Compound	Symmetry	System	Functional	Remark	Result	expt.
TaW2MoSe8	Pmm2	+1% biaxial strain in the (010) plane	PBE+D3(BJ)	-	maximum first-shell Mo–neighbour separation r_max 2.549 Å; εzz (z normal to the (010) plane) -0.349 %	-
ordered WS0.5Se1.5	P3m1	-	HSE06@PBE	-	calculated Eg^dir 1.848 eV	-
HfSnO4	Cmmm	+2% biaxial strain in the (001) plane	PBE	without LO-TO splitting	highest-frequency Γ mode without LO–TO splitting 704 cm⁻¹	-
KBiHf2O6	Pmm2	+1.5% uniaxial strain along [100]	PBEsol	-	cell volume per atom 14.0 Å^3/atom	-
cubic LaFeO3	Pm-3m	at 7.5 GPa	r2SCAN	doubtful	cell volume per atom 11.2 Å^3/atom	LaFeO3 (Pnma) at ambient pressure: volume 12.11 Å³/atom (diffraction)
ordered Hf0.25Zr0.75O2	Amm2	-1.5% biaxial strain in the (001) plane	HSE06@PBE	-	calculated Eg^dir 6.379 eV	-
SrRuO3	I4/mcm	+2.4% uniaxial strain along [100]	WC	-	DOS within ~0.2 eV of EF 0.570 states/eV per atom; spin polarisation near the Fermi level -19.05 %; maximum local spin moment 1.023 μ_B	unstrained SrRuO3 (Pnma): ordered moment 1.4 μB (for Ru, neutron powder diffraction)
AgIn	R-3m	+3% biaxial strain in the (0001) plane	LDA	-	DOS within ~0.2 eV of EF 0.380 states/eV per atom; mean biaxial stress (tension positive) 2.564 GPa	-
Be3In	P-6m2	-	PBEsol	-	formation enthalpy 0.66 eV/atom	-
Tl2HgBiF6	Fm-3m	-	PBEsol	-	cell volume per atom 20.5 Å^3/atom	-
In5Bi3	I4/mcm	-3% uniaxial strain along [110], other dimensions held	optB88-vdW	-	DOS within ~0.4 eV of EF 0.456 states/eV per atom	-
CsCl-type SiCo	Pm-3m	-	LDA	-	magnetization M 0.08 μB per atom	-